According to r2SCAN, ZnRh2O4 (space group Fd-3m) has a crystallographic density Dx of 7.20 g/cm3, an energy above the convex hull of competing phases of -39 meV/atom and an atomization energy per atom of 4.53 eV atom⁻¹.

At the r2SCAN level, MoRhB (molybdenum rhodium boride) (space group No. 62) shows a net magnetic moment μ of 0.00 μB per atom.

At the r2SCAN level, EuSO4 (europous sulfate) (space group No. 141) shows a crystallographic density Dx of 4.92 g/cm3, an energy above the convex hull of competing phases of 34 meV/atom and an atomization energy per atom of 5.07 eV atom⁻¹. Experiment gives EuSO4 (BaSO4 type, Pnma) a density of 5.38 g/cm³ (X-ray diffraction).

At the r2SCAN level, ZrMn2Ge2 (zirconium manganese germanide) (space group No. 139) shows an enthalpy of formation of -0.42 eV atom⁻¹.

According to optB86b-vdW, Cd(NH3)I2 (space group No. 8) has a theoretical energy gap of 2.12 eV.

According to r2SCAN+rVV10, CsBrF2 (space group No. 166) has a net magnetic moment μ of 0.00 μB per atom.

At the r2SCAN level, YPt2Si (yttrium platinum silicide) (space group No. 62) shows a bulk modulus B of 156 GPa.

According to r2SCAN, ScRu3Sn2 intermetallic (space group No. 164) has a net magnetic moment μ of 0.00 μB per atom.

At the r2SCAN level, Mo2MnCo2Ga intermetallic (space group No. 166) shows a net magnetic moment μ of 0.81 μB per atom.

According to r2SCAN, SrFeON (space group I212121) has a crystallographic density Dx of 4.91 g/cm3, an energy above the convex hull of competing phases of 208 meV/atom and an atomization energy per atom of 4.87 eV atom⁻¹.

At the r2SCAN+rVV10 level, Cs2BiCrS4 (cesium bismuth chromium sulfide) (space group No. 166) shows an enthalpy of formation of -1.02 eV atom⁻¹.

At the r2SCAN level, ScInF6 (scandium indium fluoride) (space group No. 148) shows a net magnetic moment μ of 0.00 μB per atom.

According to r2SCAN, FeCr2N4 (iron chromium nitride) (space group No. 227) has a largest atomic magnetic moment of 3.09 μ_B, a magnetization of 1.35 T, a Fermi-level spin polarization magnitude of 88 % and a magnetic energy difference ΔE = E_other − EFM (lowest-energy other order) of 23 meV per magnetic atom.

At the r2SCAN+U+rVV10 level, MnPO4 (manganese(III) orthophosphate) (space group No. 14) shows a volume of 11.1 Å³ per atom.

According to r2SCAN, CaCo2Ga3 intermetallic (space group No. 63) has a net magnetic moment μ of 0.00 μB per atom.

At the r2SCAN level, FeCo2Be intermetallic (space group No. 123) shows a bulk modulus B of 203 GPa.

At the r2SCAN level, Sc3In intermetallic (space group No. 221) shows a net magnetic moment μ of 0.47 μB per atom. In experiments on Sc3In (hexagonal, P63/mmc), the saturation moment per atom is 0.045 μB.

At the r2SCAN level, MgNi8 intermetallic (space group No. 139) shows a theoretical energy gap of 0.00 eV.

According to r2SCAN, Mn2CoRh intermetallic (space group No. 225) has an atomization energy per atom of 4.38 eV atom⁻¹.

According to r2SCAN+rVV10, CsB2AsO6 (space group No. 46) has a volume of 11.8 Å³ per atom.

At the r2SCAN+U level, γ-iron(II) orthosilicate (space group No. 227) shows a volume of 10.0 Å³ per atom. As measured, it has a volume of 9.98 Å³/atom (296 K, diffraction).

At the an optimally tuned hybrid (PBE-based) level, orthorhombic Ca3AsN shows a tuned short-range exact-exchange admixture of 30.9 % and a position variance ⟨r²⟩ − ⟨r⟩² of the tuning Wannier function of 3.39 Å².

At the r2SCAN level, Ba2ZnI4F2 (space group No. 115) shows a crystallographic density Dx of 4.83 g/cm3, an energy above the convex hull of competing phases of 26 meV/atom and an atomization energy per atom of 3.71 eV atom⁻¹.

At the r2SCAN level, RbNaCrN2 (rubidium sodium chromium nitride) (space group No. 2) shows a volume of 15.8 Å³ per atom.